In7P3Sb4 (Imm2, No. 44), -0.5% [100] uniaxial strain; MACE-MPA-0 (machine-learned potential); mean atomic volume: 32 A^3/atom
rock-salt GeSe (Fm-3m); DFT-LDA; mean atomic volume: 21 A^3/atom; vs lab value: GeSe (Pnma): volume 22.57 Å³/atom (diffraction)
beta-Ag8SnSe6, under biaxial strain of +1.5% in the (001) plane; DFT (PBE); mean atomic volume: 24 A^3/atom; vs lab value: unstrained Ag8SnSe6 (Pmn21): volume 22.80 Å³/atom (diffraction)
MnCo7 (Cmm2, No. 35), +2% [100] uniaxial strain; MEAM (force field); mean atomic volume: 11 A^3/atom